## Mn4Pt2ZnCu (space group C222)
r2SCAN results
calculated energy gap: 0.00 eV

## Mo2NbVSe8 (space group Pmm2)
r2SCAN results
average DOS within approximately ±0.4 eV of the Fermi level: 0.406 states/eV per atom
spin polarisation of the electronic states near the Fermi level: -19.94 %
largest local magnetic moment (spin contribution): 0.898 Bohr magnetons

## TiMnTe8 (space group P422)
PBEsol+DMFT results
largest persistent d-electron local moment in the paramagnet: 3.853 Bohr magnetons
largest instantaneous d-electron local moment: 3.962 Bohr magnetons

## Ni6ZnIn (space group P-6m2), spins alternating (0001) planes
optPBE-vdW results
magnetic moment: 0.00 μB/atom

## PdAu2In6 (space group C2/m), C2/m order
r2SCAN results
cell volume per atom: 23.0 Å^3/atom

## MgZnO2 (space group C2/m), +1.5% biaxial strain in the (001) plane
WC results
calculated direct gap Eg,dir: 2.144 eV
measured: MgZnO2 (alloy, P63mc): band gap 4.5 eV (film)

## Al4PAsSb2 (space group I-42m)
PET-OMat-S (machine-learned potential) results
C44: 42.51 GPa
Hill-averaged Poisson ratio: 0.270
empirical Vickers hardness estimate: 4.865 GPa
polycrystalline longitudinal elastic wave velocity vl: 5.280 km s⁻¹
aggregate shear-wave velocity VS: 2.966 km s⁻¹
Debye temperature from elastic constants: 332.0 K

## C5FeO5 (space group C2/c)
LDA results
remark: doubtful
hole effective mass (harmonic mean over directions): 6.589 m₀

## V5RuGe2 (space group P-4m2)
OFR2 results
average DOS within approximately ±0.2 eV of the Fermi level: 0.544 states/eV per atom

## Ti2SiN (space group R-3m)
PBEsol results
average DOS within approximately ±0.2 eV of the Fermi level: 0.647 states/eV per atom
⟨vF⟩: 4.193 10⁵ m/s
arithmetic mean of the Voigt and Reuss shear moduli: 51.98 GPa
Young's modulus E in the Hill approximation: 142.5 GPa
C11: 268.6 GPa
C12: 139.1 GPa

## K2TlScCl6 (space group P4/mmm)
PET-OMAD-S (machine-learned potential) results
heat of formation: -1.69 eV per atom

## Ti2HfMoC4 (space group C2/m), on the lattice of Ti2VMoC4
optB88-vdW results
calculated energy gap: 0.00 eV

## WMoIrRh (space group Pmmm)
r2SCAN results
heat of formation: -0.25 eV per atom

## Na4CaBi2 (space group R-3m)
mTASK results
calculated direct gap Eg,dir: 1.887 eV

## TaGeW2Si2 (space group Amm2), at 5 GPa
r2SCAN results
cell volume per atom: 14.7 Å^3/atom

## C20H10I8O4 (space group P-1)
HSE06+D3(BJ) results
remark: doubtful: it includes the strain energy of another functional's geometry
heat of formation: -0.09 eV per atom